First-principles data

alpha-SnS by rev-vdW-DF2 => a 11.31 Å, b 4.024 Å, c-axis length 4.317 Å, density 5.096 g/cm^3, average nearest-neighbour interatomic distance 2.651 Å, average interlayer spacing 5.657 Å [lab value: a = 11.188, b = 3.977, c = 4.318 Å (295 K, powder XRD, on the paper's own axes), density = 5.08 g/cm³ (288 to 298 K)]
rhombohedral KYS2 [R-3m], Cl_{S}, 1 out of 26 by r²SCAN => a 4.038 Å, c-axis length 21.94 Å, average distance from the impurity site to the 3 nearest atoms 2.935 Å, ΔV_atom/V_atom -0.259 %
Ge2Sc2Se2Te3 [Cm] by GGA-PBEsol => a 12.75 Å, b 5.684 Å, c-axis length 8.994 Å, density 5.533 g/cm^3, average nearest-neighbour interatomic distance 2.716 Å, β angle of the conventional unit cell 134.4 degrees
tetragonal LiH [I4/mmm], Pb_{Li}, -1% (001) epitaxial strain, dopant fraction 1/27 by GGA-PBEsol => a 2.781 Å, c-axis length 4.230 Å, average distance from the impurity site to the 6 nearest atoms 2.313 Å, ΔV_atom/V_atom 6.243 %
MgI2, Li_{Mg} in a sheet, 1 out of 12 by r²SCAN => a 4.165 Å, thickness t measured between outermost atomic centres 3.404 Å, average distance from the impurity site to the 6 nearest atoms 2.983 Å, change in the in-plane area per atom -1.017 %
trigonal MoSi3C4 [P3m1] by GGA-PBE => a 3.105 Å, c-axis length 10.63 Å, density 4.271 g/cm^3, average nearest-neighbour interatomic distance 1.911 Å, minimum interatomic distance 1.890 Å
hexagonal Ca3VCAs2 [P-6m2], Lu_{V}, 1 out of 4 by GGA-PBEsol => a 3.799 Å, c-axis length 12.64 Å, average distance from the impurity site to the 3 nearest atoms 2.423 Å, ΔV_atom/V_atom 4.359 %
monoclinic ordered NiGe0.5Si0.5 [P21/m] by r²SCAN => a 5.229 Å, b 3.368 Å, c-axis length 5.726 Å, density 7.184 g/cm^3, average nearest-neighbour interatomic distance 2.292 Å, β angle of the conventional unit cell 90.03 degrees
TaMoSe2Te2 [P1], Bi substituting for Se (site 3 of 4), 1 in 8 by PBE+D3(BJ) => a 3.446 Å, b 5.990 Å, c-axis length 13.65 Å, average distance from the impurity site to the 3 nearest atoms 2.895 Å, ΔV_atom/V_atom 1.334 %
delafossite CuGaO2 [R-3m] by r²SCAN => a 2.966 Å, c-axis length 17.15 Å, density 6.302 g/cm^3, average nearest-neighbour interatomic distance 1.884 Å, minimum interatomic distance 1.850 Å [lab value: a = 2.98 Å (delafossite), density = 6.034 g/cm³ (X-ray)]
monoclinic ordered GeS0.5Se0.5 [P21/m] by rev-vdW-DF2 => a 4.357 Å, b 3.789 Å, c-axis length 10.75 Å, density 4.796 g/cm^3, average nearest-neighbour interatomic distance 2.495 Å, β angle of the conventional unit cell 90.63 degrees
nevskite (BiSe), S_{Se} (site 1 of 3), 1 out of 18 by r2SCAN+D3(BJ) => a 4.204 Å, c-axis length 23.38 Å, average distance from the impurity site to the 3 nearest atoms 2.764 Å, ΔV_atom/V_atom -0.445 %